Computed values

Hf₃TiB₄ (#65) (at 6 GPa) was studied in PBEsol, where its lattice constant a equals 6.607 Å, its lattice parameter b equals 9.357 Å, its c lattice constant equals 3.318 Å, its density equals 10.14 g/cm3, its average nearest-neighbor distance ⟨d_NN⟩ equals 2.307 Å and its min. Hf–1NN distance equals 2.341 Å.
Y₂In₃BN₆ (#25) (at 4 GPa) was studied in PBEsol, where its lattice constant a equals 3.228 Å, its lattice parameter b equals 4.508 Å, its c lattice constant equals 10.21 Å, its density equals 6.894 g/cm3, its average nearest-neighbor distance ⟨d_NN⟩ equals 2.124 Å and its mean bond length between the B site and its 6 nearest neighbours equals 2.252 Å.
ScGaN₂ (#123) was studied in PBE, where its lattice constant a equals 3.116 Å, its c lattice constant equals 4.438 Å, its density equals 5.499 g/cm3, its average nearest-neighbor distance ⟨d_NN⟩ equals 2.203 Å, its min. Sc–1NN distance equals 2.203 Å and its first-shell Sc bond distance (max.) equals 2.219 Å.
In₃Ga₂As₂Sb₃ (#8) was studied in PBEsol, where its lattice constant a equals 14.53 Å, its lattice parameter b equals 4.366 Å, its c lattice constant equals 10.70 Å, its density equals 5.637 g/cm3, its average nearest-neighbor distance ⟨d_NN⟩ equals 2.591 Å and its conventional-cell β equals 119.8 °.
L10 PtMn was studied in PBEsol (remark: doubtful: the run may have ended in a false, metastable or unconverged electronic or spin state), where its lattice constant a equals 2.742 Å, its c lattice constant equals 3.696 Å, its density equals 14.94 g/cm3, its average nearest-neighbor distance ⟨d_NN⟩ equals 2.679 Å, its min. Mn–1NN distance equals 2.679 Å and its first-shell Mn bond distance (max.) equals 2.742 Å. Measurements on it find a = 2.726, c = 3.712 Å (diffraction).
Within PBE, yttrium monotelluride (#187) (+2.25% (0001) biaxial strain) is found to have a lattice constant a of 4.194 Å, a c lattice constant of 3.983 Å, a density of 5.925 g/cm3, an average nearest-neighbor distance ⟨d_NN⟩ of 3.135 Å, a min. Y–1NN distance of 3.135 Å and a first-shell Y bond distance (max.) of 3.135 Å.
Within PBEsol, YFe₄Al₈ (#139) is found to have a lattice constant a of 8.616 Å, a c lattice constant of 4.972 Å, a density of 4.753 g/cm3, an average nearest-neighbor distance ⟨d_NN⟩ of 2.560 Å, a min. Al–1NN distance of 2.500 Å and a first-shell Al bond distance (max.) of 3.161 Å. Experimentally, it has a = 8.72, c = 5.04 Å (CeMn4Al8 type (ordered ThMn12), X-ray diffraction).
AgCu₆In₅ (#156) (at 2 GPa) was studied in r2SCAN, where its lattice constant a equals 3.053 Å, its c lattice constant equals 25.68 Å, its density equals 8.519 g/cm3, its average nearest-neighbor distance ⟨d_NN⟩ equals 2.608 Å, its min. Ag–1NN distance equals 2.657 Å and its first-shell Ag bond distance (max.) equals 3.053 Å.
Within PBE+D3(BJ), Bi₃Sb₃Se₄Te₅ (#8) is found to have a lattice constant a of 19.80 Å, a lattice parameter b of 4.217 Å, a c lattice constant of 13.89 Å, a density of 7.100 g/cm3, an average nearest-neighbor distance ⟨d_NN⟩ of 2.942 Å and a conventional-cell β of 128.3 °.
Within PBE, lithium iron dioxide (#186) (remark: not the ground state) is found to have a lattice constant a of 2.940 Å, a c lattice constant of 10.03 Å, a density of 4.192 g/cm3, an average nearest-neighbor distance ⟨d_NN⟩ of 2.065 Å, a min. Fe–1NN distance of 2.050 Å and a first-shell Fe bond distance (max.) of 2.059 Å. When LiFeO2 (cubic, Fm-3m) is measured, the density is 4.368 g/cm³ (single crystal).
Within PBEsol, YSc₂N₃ (#71) (uniaxially strained by +0.5% along [100]) is found to have a lattice constant a of 3.263 Å, a lattice parameter b of 4.621 Å, a c lattice constant of 9.757 Å, a density of 4.986 g/cm3, an average nearest-neighbor distance ⟨d_NN⟩ of 2.257 Å and a min. Sc–1NN distance of 2.230 Å.
Within PBEsol, CrMn₅GaGe (#38) (remark: doubtful) is found to have a lattice constant a of 4.113 Å, a lattice parameter b of 5.180 Å, a c lattice constant of 8.687 Å, a density of 8.416 g/cm3, an average nearest-neighbor distance ⟨d_NN⟩ of 2.447 Å and a min. Mn–1NN distance of 2.423 Å.
Within PBE, zirconium titanate (#119) (+1.5% (001) biaxial strain) is found to have a lattice constant a of 3.978 Å, a c lattice constant of 10.07 Å, a density of 4.232 g/cm3, an average nearest-neighbor distance ⟨d_NN⟩ of 2.004 Å, a min. Ti–1NN distance of 1.974 Å and a first-shell Ti bond distance (max.) of 2.020 Å. When unstrained ZrTiO4 (orthorhombic, Pbcn) is measured, the density is 5.15 g/cm³ (theoretical density from unit cell).
Within PBEsol, Sc₂GaAlO₆ (#8) (+2.4% (100) biaxial strain) is found to have a lattice constant a of 11.85 Å, a lattice parameter b of 3.236 Å, a c lattice constant of 5.911 Å, a density of 4.172 g/cm3, an average nearest-neighbor distance ⟨d_NN⟩ of 1.900 Å and a min. O–1NN distance of 1.774 Å.
Within PBE, Co₂Cu₂Si (#37) is found to have a lattice constant a of 6.650 Å, a lattice parameter b of 6.983 Å and a c lattice constant of 5.201 Å.
Within PBEsol, YInSnMoS₈ (#119) (at 3 GPa) is found to have a lattice constant a of 8.518 Å, a c lattice constant of 7.807 Å, a density of 3.957 g/cm3, an average nearest-neighbor distance ⟨d_NN⟩ of 2.332 Å, a min. Mo–1NN distance of 2.154 Å and a first-shell Mo bond distance (max.) of 2.154 Å.
Within PBE, ScGa₂AlO₆ (#8) (at 3 GPa) is found to have a lattice constant a of 11.03 Å, a lattice parameter b of 3.026 Å, a c lattice constant of 6.502 Å, a density of 4.890 g/cm3, an average nearest-neighbor distance ⟨d_NN⟩ of 1.907 Å and a mean bond length between the Sc site and its 4 nearest neighbours of 2.014 Å.
Within PBEsol, ZrTiSi₂ (#31) (+0.5% (001) biaxial strain) is found to have a lattice constant a of 3.720 Å, a lattice parameter b of 6.731 Å, a c lattice constant of 5.126 Å, a density of 5.052 g/cm3, an average nearest-neighbor distance ⟨d_NN⟩ of 2.532 Å and a min. Si–1NN distance of 2.435 Å.
CaF2-type platinum dialuminide was studied in PBEsol, where its lattice constant a equals 5.896 Å, its density equals 8.071 g/cm3, its average nearest-neighbor distance ⟨d_NN⟩ equals 2.553 Å, its min. Pt–1NN distance equals 2.553 Å and its first-shell Pt bond distance (max.) equals 2.553 Å. As measured, PtAl2 (Fm-3m) has a = 5.92 Å (cF12) and a density of 7.963 g/cm³ (X-ray).
Within PBE+D3(BJ), Mo₃ReS₆Se₂ (#8) (-2.25% (100) biaxial strain) is found to have a lattice constant a of 25.28 Å, a lattice parameter b of 3.088 Å, a c lattice constant of 5.387 Å, a density of 6.655 g/cm3, an average nearest-neighbor distance ⟨d_NN⟩ of 2.404 Å and a min. Re–1NN distance of 2.367 Å.
WC-type molybdenum mononitride (#187) was studied in PBEsol, where its lattice constant a equals 2.846 Å, its c lattice constant equals 2.827 Å, its density equals 9.208 g/cm3, its average nearest-neighbor distance ⟨d_NN⟩ equals 2.167 Å, its min. Mo–1NN distance equals 2.167 Å and its first-shell Mo bond distance (max.) equals 2.167 Å. As measured, MoN (P-6m2) has a = 2.87, c = 2.81 Å (Bh). As measured, MoN (phase not stated) has a density of 9180 kg/m³.
In₂SbBi (#115) was studied in LDA, where its lattice constant a equals 4.626 Å, its c lattice constant equals 6.545 Å, its density equals 6.645 g/cm3 and its average nearest-neighbor distance ⟨d_NN⟩ equals 2.820 Å.
La₂MnAlO₆ (#148) was studied in PBE, where its lattice constant a equals 5.520 Å, its c lattice constant equals 13.33 Å, its density equals 6.454 g/cm3 and its average nearest-neighbor distance ⟨d_NN⟩ equals 2.036 Å.
Within PBE, BaAl₂HfO₆ (#155) (at 4.5 GPa) is found to have a lattice constant a of 5.351 Å, a c lattice constant of 13.14 Å, a density of 7.118 g/cm3, an average nearest-neighbor distance ⟨d_NN⟩ of 1.998 Å and a mean bond length between the Hf site and its 3 nearest neighbours of 2.054 Å.
LiMgF₂ (#123) (at 10 GPa) was studied in PBEsol, where its lattice constant a equals 3.842 Å, its c lattice constant equals 3.074 Å, its density equals 2.534 g/cm3, its average nearest-neighbor distance ⟨d_NN⟩ equals 2.056 Å and its mean bond length between the F site and its 2 nearest neighbours equals 1.921 Å.
Within LDA, Ag₃Sn (#187) (at 10 GPa) is found to have a lattice constant a of 2.922 Å, a c lattice constant of 9.044 Å, a density of 10.99 g/cm3, an average nearest-neighbor distance ⟨d_NN⟩ of 2.785 Å, a min. Sn–1NN distance of 2.894 Å and a first-shell Sn bond distance (max.) of 2.922 Å. Experimentally, Ag3Sn (Pmmn) at ambient pressure has a density of 9.83 g/cm³ (aged filings).
Within PBEsol, AuCu₂ (#139) is found to have a lattice constant a of 3.045 Å, a c lattice constant of 8.588 Å, a density of 13.51 g/cm3, an average nearest-neighbor distance ⟨d_NN⟩ of 2.535 Å and a min. Cu–1NN distance of 2.483 Å.
Within rev-vdW-DF2, PbSiCSn (P3m1) (at 2 GPa) is found to have a lattice constant a of 3.259 Å, a c lattice constant of 25.74 Å, a density of 7.702 g/cm3, an average nearest-neighbor distance ⟨d_NN⟩ of 2.428 Å, a min. C–1NN distance of 1.934 Å and a first-shell C bond distance (max.) of 2.199 Å.
CuGaO2 (I4mm) (at 16 GPa) was studied in r²SCAN+D3(BJ), where its lattice constant a equals 3.851 Å, its c lattice constant equals 5.609 Å, its density equals 6.599 g/cm3, its average nearest-neighbor distance ⟨d_NN⟩ equals 1.935 Å, its min. Cu–1NN distance equals 1.926 Å and its first-shell Cu bond distance (max.) equals 1.926 Å. Measurements on CuGaO2 (R-3m) at ambient pressure find a density of 6.034 g/cm³ (X-ray).
In₃B₄P₇ (#8) (at 2 GPa) was studied in r²SCAN+rVV10, where its lattice constant a equals 9.562 Å, its lattice parameter b equals 6.876 Å, its c lattice constant equals 9.508 Å, its density equals 3.692 g/cm3, its average nearest-neighbor distance ⟨d_NN⟩ equals 1.976 Å and its mean radius of the first coordination shell around the phosphorus site equals 1.914 Å.
Within PBEsol, RhCuAl₂ (#123) (-1% (001) biaxial strain) is found to have a lattice constant a of 2.942 Å, a c lattice constant of 6.041 Å, a density of 7.001 g/cm3, an average nearest-neighbor distance ⟨d_NN⟩ of 2.570 Å, a min. Al–1NN distance of 2.569 Å and a first-shell Al bond distance (max.) of 2.572 Å.
L12 PdCu3 (Pm-3m) (+1% biaxial strain in the (111) plane) was studied in r2SCAN, where its lattice constant a equals 3.688 Å, its density equals 9.837 g/cm3, its average nearest-neighbor distance ⟨d_NN⟩ equals 2.592 Å, its min. Cu–1NN distance equals 2.592 Å, its first-shell Cu bond distance (max.) equals 2.623 Å and its out-of-plane strain normal to (111) equals -0.798 %. In the lab, unstrained PdCu3 (L1_2, Pm-3m) shows a = 3.65 Å.